First-principles data

At the r2SCAN level, Sc4ZrV23Ge24 in C2 shows a density of 6.65 g/cm³, an energy above competing phases of 46 meV/atom, a cohesive energy of 4.73 eV/atom and a states at Fermi level of 0.24 per eV per atom.

At the HSE06 level, AuAg2SbS4 in I-42m shows a computed least direct gap of 0.79 eV, a computed band gap with spin-orbit coupling of 0.70 eV, a density of 5.68 g/cm³ and an energy above competing phases of 90 meV/atom.

According to optB86b-vdW, Ca4Se3 in Pm-3m has a volume of 28.8 Å³ per atom.

According to derived from HSE06, and from the study of a defect (r2SCAN+rVV10, against HSE06's band edges), antimony substituting for tin (SbSn) in tritin tetroxide in P21/c has a formation energy of the ionised donor at the conduction-band bottom of 1.94 eV.

According to r2SCAN, the (100) facet of Sc5Si4 in Cmce has a surface energy of 1.23 J/m².

According to r2SCAN, Nb3Te in Pm-3n has a formation energy of -0.23 eV per atom.

According to HSE06, Y4TeSe3 in P63/mmc has a computed band gap of 0.00 eV.

According to r2SCAN, Co3In2 in R-3m has a density of 8.75 g/cm³, an energy above competing phases of 118 meV/atom, a cohesive energy of 3.68 eV/atom and a states at Fermi level of 0.93 per eV per atom.

At the r2SCAN+rVV10 level, YMg3Ni in P21/m shows a density of 3.48 g/cm³, an energy above competing phases of 24 meV/atom, a cohesive energy of 3.08 eV/atom and a states at Fermi level of 0.41 per eV per atom.

At the r2SCAN+rVV10 level, FeB-type CuEu shows an elongation of the equilibrium shape of 1.07, a flatness of the equilibrium shape of 1.01, a share of the equilibrium shape on its main form of face of 19 %, a mean surface energy of the equilibrium shape of 0.936 J/m², a formation energy of a 5 nm particle of 0.067 eV per atom and a sphericity of the equilibrium shape of 0.96.

At the r2SCAN level, stannite CuZn2GaSe4 in I-42m (remark: no self-trapped carrier was found) shows a hole self-trapping energy of 0.00 eV.

According to RPBE, IrW15C16 in Fmm2 (compare: mixture) has a volume in RPBE of 10.62 Å³ per atom and a formation energy in RPBE of -0.035 eV per atom.

At the r2SCAN+rVV10 level, InPd2Sr in P63/mmc shows a net magnetic moment of 0.00 μB per atom.

According to r2SCAN, nitrogen at an interstitial site (N_i) in Pt3Ni2 in P-1 has a binding energy of one added N atom of -1.31 eV, a volume that one added N atom takes up of 7.9 Å³ and a change of the cell's net moment with one N atom added of -3.15 μB.

According to r2SCAN+rVV10, the (001) facet of AgTh2 in I4/mcm has a surface energy of 1.39 J/m².

According to r2SCAN, the (001) facet of Pd2Er5Te in I4/mcm has an adsorption energy of whole H2S in r2SCAN of -0.77 eV.

At the r2SCAN level, nitrogen at an interstitial site (N_i) in CoFe6Si in P4/mmm shows a binding energy of one added N atom of -0.60 eV, a volume that one added N atom takes up of 9.0 Å³ and a change of the cell's net moment with one N atom added of 0.11 μB.

At the r2SCAN+rVV10 level, RhZrLa in P4/nmm shows a bulk modulus of 90 GPa.

At the RPA, on RPBE's structures level, the (10-11) surface of Ca3Ag3SiP2 in P-62m shows an adsorption energy of CO in the RPA of -0.93 eV.

According to r2SCAN, the (010) facet of Pt2Pd3Sb in Cmmm has a work function of 4.56 eV.

At the r2SCAN level, MgCdTe2 in R3m shows a formation energy of -0.81 eV per atom.

According to r2SCAN, lanthanum vanadate in I41/a has a formation energy of -3.27 eV per atom.

At the r2SCAN level, the (010) facet of trititanium pentoxide in C2/m shows a surface energy of 1.09 J/m².

At the r2SCAN level, fcc magnesium metal shows a volume of 22.7 Å³ per atom. In the lab, Mg (P63/mmc) shows a volume of 23.24 Å³/atom (diffraction).

At the r2SCAN+rVV10 level, Al5As3Se3 in Cm shows a volume of 23.6 Å³ per atom.

At the r2SCAN level, the (100) facet of CoMn3 in Cmcm shows a surface energy of 1.98 J/m².

According to r2SCAN, Cr3GaMg2S8 in R-3m has a largest atomic moment of 2.78 μB, a magnetisation of 0.00 T and a lead of parallel spins over the best other order of -9 meV per magnetic atom.

At the r2SCAN level, PtZn2O4 in Imma shows a formation energy of -1.22 eV per atom.

According to PBEsol, Hg3Se2S in Imm2 has a density of 7.93 g/cm³, an energy above competing phases of 3 meV/atom and a states at Fermi level of 0.01 per eV per atom.

At the r2SCAN+D4 level, the (0001) facet of yttrium sesquiselenide in R-3m shows an ionization potential of 6.91 eV.

At the r2SCAN+U level, La2MgTiO6 in P21/c shows a formation energy of -3.62 eV per atom.

According to r2SCAN, the (102) facet of TiHfGe4 in Amm2 has a surface energy of 1.06 J/m².